Computed values

A neutral S vacancy defect (v_S) (4-fold site) in Hf4AuS8 (I-4m2) (26-atom host supercell) was studied in r2SCAN+rVV10, where its near-Fermi-level density of states (DOS, window half-width ≈ 0.4 eV) equals 0.311 states/eV per atom.

The (10-10) surface of Sc3RhNi2Sn3 (P-62m) (slab thickness = 12.6 Å) was studied in PBEsol, where its workfunction equals 3.84 eV.

The (10-11) surface of Pd3S2 (R32) (slab thickness = 4.4 Å) was studied in HSE06, where its near-Fermi-level density of states (DOS, window half-width ≈ 0.2 eV) equals 0.298 states/eV per atom.

Within HSE06, Ca2MgO3 (P-3m1) is found to have an average electron effective mass of 0.65 m0.

Within r2SCAN+D3(BJ), Cl substituting for Te in PtTe (R-3m) (1 in 14) is found to have a near-Fermi-level density of states (DOS, window half-width ≈ 0.4 eV) of 0.420 states/eV per atom.

A two-dimensional crystal of Ga2SeS (R3m) (layer count 3) was studied in HSE06@PBE, where its theoretical minimum vertical band gap equals 2.298 eV.

Within r2SCAN+D3(BJ), the (110) surface of Nowotny–Juza LiZnAs (slab thickness = 16.6 Å) is found to have a valence band maximum below the vacuum level of 4.11 eV.

Within HSE06, KHO (P21/c) is found to have a lattice parameter a of 5.736 Å, a lattice parameter b of 3.960 Å and a lattice constant c of 7.930 Å. In experiments on KHO (P21/c), a = 5.947 Å (77 K, neutron powder diffraction, on the paper's own axes).

Within PBEsol, neutral He at an interstitial site (He_i) in Ca2CoNiN2 (Pmmm) (pure-element reservoirs, 24-atom supercell) (remark: doubtful) is found to have an E_f of 1.89 eV.

Within PBEsol, a film, in (001) orientation, of Pb2RuBiO6 (thickness: approx. 8 Å, indexing: ordered cell) (remark: not the ground state) is found to have a near-Fermi-level density of states (DOS, window half-width ≈ 0.2 eV) of 0.259 states/eV per atom, a spin polarisation of the electronic states near the Fermi level of 28.25 % and a largest on-site spin moment of 1.289 μ_B.

Within HSE06, Re substituting for In in TiAl3-type Pd3In (I4/mmm) (1 in 8) is found to have a near-Fermi-level density of states (DOS, window half-width ≈ 0.4 eV) of 0.348 states/eV per atom.

HfZr2Ni4Ge2Si2 (Immm) was studied in HSE06, where its theoretical E_g equals 0.00 eV.